DFT results

Ge2SeS (R3m) by HSE06 -> calculated minimum direct energy gap 0.64 eV [experimental value: Ge2SeS (alloy, Pnma): smallest direct gap 1.38 eV (polarised absorption and photoreflectance)]
orthorhombic TlPSe2S (#71) by HSE06 -> calculated minimum direct energy gap 1.86 eV
orthorhombic Y2Se2S (#63) by HSE06 -> calculated minimum direct energy gap 1.79 eV
rhombohedral KCdF3 (potassium cadmium fluoride) (#167) by vdW-DF3-opt2 -> calculated minimum direct energy gap 3.24 eV